First-principles data

With r²SCAN, we obtain for orthorhombic molybdenum trisulphide (No. 74) (-2% (001) biaxial strain) a calculated energy band gap of 0.00 eV. Calculations on trigonal Ga2AlBAs4 (No. 156) (lattice fixed to that of Ga2AlBP4) with LDA yield a calculated energy band gap of 0.22 eV. With HSE06, we obtain for AlInGaBAs4 (Pm) a calculated energy band gap of 0.93 eV. With OFR2, we obtain for trigonal MgIr2Sn2 (No. 164) (+1.5% biaxial strain parallel to (11-20), zero out-of-plane strain) a calculated energy band gap of 0.00 eV. With HSE03+SOC, we obtain for tetragonal MgSc2Ir (No. 123) (lattice fixed to that of MgSc2Ni) a calculated energy band gap of 0.00 eV. Calculations on cubic ScAgCuIn (No. 216) with HISS+SOC yield a calculated energy band gap of 0.00 eV. With r2SCAN+rVV10, we obtain for r-boron nitride (No. 160) (-1.5% uniaxial strain parallel to [11-20]) a calculated energy band gap of 4.57 eV. When unstrained BN (3-layer polytype, R3m) is measured, the optical gap is 5.95 eV (8 K, micro-photoluminescence). Calculations on Y4SiGe3 (Cm) with PBEsol yield a calculated energy band gap of 0.00 eV.